Calculated properties

Calculations on BiSn [Fm-3m, no. 225] with rSCAN yield a calculated E_gap of 0.00 eV.
Calculations on Hg3S2Te [C2] (+3.6% biaxial strain in the (100) plane, other dimensions held) with PBE+D3(BJ) yield a calculated E_gap of 0.76 eV.
Calculations on Cd6TeS3Se2 [Cm, no. 8] (-1% biaxial strain in the (001) plane) with DFT-r2SCAN (remark: doubtful) yield a hole effective mass mh* harmonically averaged over directions of 0.386 m₀.
Calculations on Li2TaSe2 [P-4m2, no. 115] with WC (remark: doubtful: the cell is unstable against strain in DFT) yield an elastic constant C11 of -4.17 GPa, an elastic constant C12 of 95.79 GPa, an elastic constant C13 of 34.68 GPa, an elastic constant C33 of 50.32 GPa and an elastic constant C44 of -21.67 GPa.
With HSE06@PBE, we obtain for Na2TaNbO6 [Amm2, no. 38] a calculated E_gap of 4.11 eV.
Calculations on dolomite-type MgCdC2O6 with DFT (LDA) yield a volume of 10.1 A^3/atom. When it is measured, the volume is 10.30 Å³/atom (diffraction).
With DFT-PBE, we obtain for MgCd2ZnO4 [Amm2, no. 38] an electron band mass of 0.12 m₀.
With PBE+D3(BJ), we obtain for WSTe [R3m, no. 160] a volume of 20.3 A^3/atom.
Calculations on Zr2Nb6C3N5 [P3m1, no. 156] (+1.5% biaxial strain in the (0001) plane) with DFT-PBE yield an εzz (z normal to the (0001) plane) of -1.087 %.
Calculations on an atomically thin sheet of HfSn3S8 with DFT-PBE yield a VBM depth below vacuum of 6.57 eV.
With rSCAN, we obtain for NbWMo [P3m1, no. 156] a density of states N(E) averaged over approximately EF ± 0.2 eV of 0.470 states/eV per atom and an avg. Fermi velocity vF of 8.027 10⁵ m/s.
Calculations on La2Zn3Sb4 [P-43m, no. 215] (at 1 GPa) with DFT-HSE06 yield a calculated smallest direct gap of 1.496 eV.
With MACE-MPA-0 (machine-learned potential), we obtain for TaNbP2 [Pmm2, no. 25] a heat of formation of -0.93 eV/atom.
Calculations on InGaAlSb3 [P3m1, no. 156] with DFT-PBE yield a lowest zone-center optical phonon frequency (negative if imaginary) of 38.86 cm-1.
With GW (G0W0@PBE), we obtain for Ba2AlTaO6 [Fm-3m, no. 225] (started as R-3) a calculated smallest direct gap of 5.271 eV.
With DFT-PBE, we obtain for Fe2ZrSi2 [I4/mmm, no. 139] (+1.2% biaxial strain in the (001) plane) a density of states N(E) averaged over approximately EF ± 0.2 eV of 0.655 states/eV per atom, an E(ε) − E(0) of 3.065 meV/atom and an average in-plane stress (tensile positive) of 3.086 GPa.
Calculations on Ir2ZnB2 [I4/mmm] (-1.2% biaxial strain in the (001) plane) with WC (remark: doubtful) yield an average in-plane stress (tensile positive) of -4.295 GPa.
With DFT-PBEsol, we obtain for tetragonal PbTiO3 (+2% biaxial strain in the (110) plane, other dimensions held) (remark: doubtful) an electron band mass of 0.87 m₀.
Calculations on B4 MgS (started as wurtzite) with DFT (LDA) yield a calculated smallest direct gap of 3.320 eV.
Calculations on NbP [Fm-3m, no. 225] with PW91 yield a density of states N(E) averaged over approximately EF ± 0.2 eV of 0.708 states/eV per atom.
With SevenNet-0+D3(BJ) (machine-learned potential), we obtain for MgSn2ZnO4 [P4mm, no. 99] a heat of formation of -1.57 eV/atom.
Calculations on In2Bi [P6/mmm, no. 191] with DFT-r2SCAN yield an avg. Fermi velocity vF of 10.35 10⁵ m/s.
With PBE+U, we obtain for NaCoAsO4 [R-3] a calculated lowest unoccupied minus highest occupied band energy on the Brillouin-zone sampling grid (can exceed the band gap, 0 if smaller than 0.1 eV) of 2.19 eV.
Calculations on Ni8Ge5Si3 [Pm, no. 6] with SevenNet-0 (machine-learned potential) yield a bulk elastic modulus of 141 GPa.